CaF₆Sr₂ (P3̄m1) by DFT (LDA) -> lattice constant a 3.933 Å, lattice constant c 9.601 Å
ordered In₀.₅Ga₀.₅As (010) (Cm), 8.3 Å film by DFT-PBEsol -> surface energy 0.58 J/m²
GeSiTa (0001) (P3₂12), 6.6 Å film by DFT-PBEsol -> density of states within about 0.2 eV of the Fermi level 0.747 states/eV per atom
ordered Na₀.₅Li₁.₅S (Fd3̄m) by DFT-r2SCAN -> lattice constant a 11.73 Å
AuGaGeTe₄ (I4̄) by MACE-MPA-0 (machine-learned potential) -> elastic constant C44 18.34 GPa, highest zone-centre vibration of the computed cell 194.1 cm⁻¹
titanium orthosilicate (F4̄3m) by DFT-r2SCAN -> mean distance to the nearest neighbour 1.648 Å, mean distance from Ti to its 4 nearest neighbours 1.798 Å
MnV (Pm-3m), In substituting for V, 1 in 16 by DFT (LDA) (remark: doubtful: it includes the strain energy of another functional's geometry) -> substitution energy 2.04 eV
Ba2Bi2O2Se3 (C2/m), (010) surface, 8.3 Å film by SevenNet-l3i5 (machine-learned potential) -> surface energy 0.39 J/m²
W3MoS8 (P-6m2) by rVV10 -> calculated widest gap near the Fermi level 0.808 eV, calculated gap between filled and empty levels 0.808 eV; vs observed: Mo0.25W0.75S2 (alloy, P63/mmc): optical gap = 1.9 eV (1 layer, reflectance contrast at room temperature)
FeNi (001) (C2/m), 4.3 Å film by vdW-DF-C09 -> work function 3.97 eV
3R-zinc indium sulfide by PBE+D3(BJ) -> lattice constant a 3.883 Å, lattice constant c 36.50 Å; vs observed: a = 3.873, c = 37.067 Å (polytype IIIa)
Cd₂Y (112̄0) (P6/mmm), 9.9 Å film by DFT-PBE -> density of states within about 0.2 eV of the Fermi level 1.134 states/eV per atom